Sc2ZnAl in P4/mmm, +3% isotropic strain within the (110) plane; HSE; calculated VBM–CBM gap: 0.00 eV
BaMgZnGa2 in I-4m2; HSE; formation energy: -0.34 eV per atom
C11b Cr2Al, -1.6% isotropic strain within the (110) plane; MACE-MPA-0 (machine-learned potential); lowest q = 0 optical phonon frequency ν_opt (minus sign if imaginary): 175.7 1/cm
Ag2GeS3 in Cc, +0.5% isotropic strain within the (010) plane; HSE03; calculated VBM–CBM gap: 1.38 eV [experiment: unstrained Ag2GeS3 (Cmc21): band gap 1.98 eV (optical absorption edge)]
Cu2La2Sb2N in I4/mmm; r2SCAN+D3(BJ); atomic volume: 22.3 Å³ per atom
ordered Zr0.5Ti0.5MoN2 in Pmmm; HSEsol; calculated VBM–CBM gap: 0.00 eV
SnVSe2Te2 in P3m1; DFT-LDA; net magnetization: 0.12 μ_B/atom
ordered AgGaS0.5Se1.5 in C2; PET-OMAD-S (machine-learned potential); atomic volume: 23.4 Å³ per atom